Simulation summary

LC-ωPBE run on cubic Hf3N4 (I-43d), +1.5% uniaxial strain along [110] finished: calculated VBM–CBM gap = 6.75 eV [lab value: unstrained Hf3N4 (I-43d): band gap = 2.05 eV (soft X-ray absorption and emission spectroscopy)]
evGW0@r2SCAN run on sodium silver tin selenide NaAg3SnSe4 (P-43m, #215) finished: calculated VBM–CBM gap = 1.46 eV
r²SCAN run on Ba2CN2Br2 (C2/m, #12) finished: calculated VBM–CBM gap = 4.31 eV
HSE run on ordered In0.5Al0.5S (I212121, #24) finished: calculated VBM–CBM gap = 0.00 eV
HSEsol run on ordered Ga0.8Al0.2P0.2As0.8 (R3m, #160), -2.25% biaxial strain in (0001), no Poisson relaxation finished: calculated VBM–CBM gap = 1.73 eV
HSE run on ScPdCu (Cmcm) finished: calculated VBM–CBM gap = 0.00 eV
TASK run on ordered Cd0.25Hg0.5Zn0.25S (Cm, #8) finished: calculated VBM–CBM gap = 1.45 eV
vdW-DF2 run on intermetallic RuIr3 (Pmmm, #47) finished: calculated VBM–CBM gap = 0.00 eV